Ba2 Hf1 O6 Y1 [Fm-3m], neutral barium vacancy, simulation box of 40 atoms by vdW-DF2 -> density of states within about 0.4 eV of the Fermi energy 0.946 states/eV per atom
Ag2 Br1 Cl3 [Pm], 2D slab, 3-layer by r2SCAN+D4 -> density of states within about 0.2 eV of the Fermi energy 0.838 states/eV per atom
(11-20) Mo2 Ru3 W1 surface [P-6m2], 4.1 Å thick film by DFT-r2SCAN -> surface energy σ 2.82 J m⁻²
Ca2 Ga1 Pt4 Sn3 [P-4m2] by DFT-HSE06 -> density of states within about 0.4 eV of the Fermi energy 0.394 states/eV per atom
RhTaO4 [P2/c], (001) surface, 7.7 Å film by HSE12s -> calculated lowest direct bandgap 2.588 eV
Ba2 La1 O6 Ru1 [P-1], lutetium incorporated on the barium sublattice, sublattice concentration 1/6 by DFT-HSE06 (remark: not the ground state; doubtful: it includes the strain energy of another functional's geometry) -> substitution energy -0.42 eV
La6In2CO [Fm-3m], Sc substituting for In, 1 in 8 by DFT-r2SCAN -> a-axis lattice constant 10.36 Å, average distance from the dopant site to its 12 nearest neighbors 3.650 Å, per-atom volume change ΔV/V0 0.587 %
Ba1 Cd2 Cs2 Se4 [C2/m] by DFT-r2SCAN -> calculated lowest direct bandgap 1.935 eV
CaCu2O3 [Pmmn], Li substituting for Ca, 1 in 8 by HISS (remark: doubtful: the cells may differ in a second way, such as a distortion that only some of them made, so their differences needn't come from the stated change) -> density of states within about 0.4 eV of the Fermi energy 0.122 states/eV per atom
fcc iron, substitutional cadmium atom, sublattice concentration 1/27 by r2SCAN+rVV10 -> substitution energy 1.10 eV
Cs1 Hg1 Li1 Se2 [Cmme], copper incorporated on the mercury sublattice, sublattice concentration 1/6 by r2SCAN+D3(BJ)-ATM -> substitution energy 1.14 eV
Au3Ag7Al [P3], neutral Al-on-Au antisite, 33-atom cell by DFT-r2SCAN -> average nearest-neighbor outward relaxation at the defect site -0.058 Å, largest displacement of a host atom 0.240 Å
Mg1 Pt3 [Cmmm], silver incorporated on the platinum sublattice (next to 4 Mg and 8 Pt), x_Ag = 8.33% by DFT-r2SCAN -> density of states within about 0.4 eV of the Fermi energy 0.577 states/eV per atom
Cs1 Ga1 Se2 [C2/c], neutral cesium vacancy, simulation box of 32 atoms by DFT-HSE06 -> calculated widest band gap in the vicinity of the Fermi level 3.503 eV, calculated ε(lowest unoccupied) − ε(highest occupied) 0.000 eV
I5 In4 Rb1, thin (100)-oriented layer, around 11 Å thick, {310} surface in the parent cubic setting, substitutional Li on the outermost In sites by DFT-HSE06 -> CBM depth below vacuum 2.38 eV
Y2PdAuAl4 [Amm2], (010) surface, 10.9 Å film by DFT-PBEsol -> surface energy σ 1.58 J m⁻²
P1 Pd1 Ti1, thin (001)-oriented layer, about 11 Å thick, orientation given in the ordered crystal's axes, with hafnium in place of the outermost titanium by WC -> work function φ 3.50 eV
C4 Sc2 Ta3 [C2/m] by DFT-PBEsol -> formation energy per atom -0.77 eV/atom
(110) Al5 Rh4 Ru1 surface [P4/mmm], 6.3 Å thick film by DFT-PBEsol -> density of states within about 0.2 eV of the Fermi energy 0.567 states/eV per atom
Cd4ZnHgS6 [Cm] by HSE12 -> median photon energy hν for optical transitions 7.136 eV
(001) Cu1 Ni1 Te1 surface [P4/nmm], 17.3 Å thick film by PBEsol+DMFT -> calculated energy band gap 0.00 eV
Cu1 Ga1 Ta4 [I422], nickel incorporated on the copper sublattice, sublattice concentration 1/4 by DFT-PBEsol -> substitution energy -0.64 eV
MgLaRhSi2 [I-4m2], Sn substituting for Si, 1 in 10 by DFT-r2SCAN -> a-axis lattice constant 4.201 Å, unit-cell parameter c 10.95 Å, average distance from the dopant site to its 5 nearest neighbors 2.717 Å, per-atom volume change ΔV/V0 2.537 %
antifluorite lithium oxide, tin incorporated on the lithium sublattice, x_Sn = 6.25% by HSE12 -> calculated ε(lowest unoccupied) − ε(highest occupied) 1.346 eV, net spin magnetization integrated over the cell 1 μ_B, maximum local spin moment 0.150 μ_B
AuAg4In7 [Amm2], neutral In vacancy (6-fold site), 24-atom cell by DFT-HSE06 -> density of states within about 0.4 eV of the Fermi energy 0.328 states/eV per atom
Ca1 Ni1 Si2 [C2/c], arsenic incorporated on the silicon sublattice (4-fold site), sublattice concentration 1/16 by vdW-DF2 -> density of states within about 0.4 eV of the Fermi energy 0.413 states/eV per atom
(110) F1 Mg2 N1 surface [I41/amd], 4.4 Å thick film by DFT-r2SCAN -> surface energy σ 2.54 J m⁻²
(100) Au7 Ca3 Pd2 surface [C2/m], 13.5 Å thick film by DFT-r2SCAN -> surface energy σ 0.96 J m⁻²
(001) As1 Na1 S2 surface [C2/c], 13.7 Å thick film by HSE03 -> calculated lowest direct bandgap 1.681 eV; vs expt.: bulk As1 Na1 S2 (P21/c): band gap 2.23 eV
Au8 Ba6 Pd8 Pt1 Ru1 [P2] by DFT-r2SCAN -> formation energy per atom -0.54 eV/atom
Ag1 Cu2 S4 Ti1 [I-42m], phosphorus incorporated on the sulfur sublattice, sublattice concentration 1/16 by r2SCAN-L -> density of states within about 0.4 eV of the Fermi energy 0.494 states/eV per atom
(010) Ir1 S1 Sb1 surface [Pca21], 6.0 Å thick film by r2SCAN+rVV10 -> ionization potential 4.91 eV